First-principles data

LDA+SOC run on AlB2-type TaB2 [P6/mmm] finished: calculated energy band gap = 0.00 eV; vs measured: band gap = 0 eV (metallic, no gap)
SCAN run on trigonal InAlSb₂ [P3m1, trigonal] finished: calculated energy band gap = 0.49 eV
r2SCAN meta-GGA run on rutile germanium dioxide(001) slab, 4.3-Å-thick slab finished: calculated energy band gap = 0.99 eV; vs measured: bulk GeO2 (rutile, P42/mnm): band gap = 4.6 eV (single crystal, spectroscopic ellipsometry)
DFT-LDA run on rhombohedral InAlP₂(112̄0) slab [R3m, rhombohedral], 4.0-Å-thick slab finished: calculated energy band gap = 1.91 eV; vs measured: Al0.5In0.5P (alloy, F-43m): smallest direct gap = 2.61 eV (film, 6e+17 carriers per cm³, p-type cladding layer in laser structure, photoreflectance)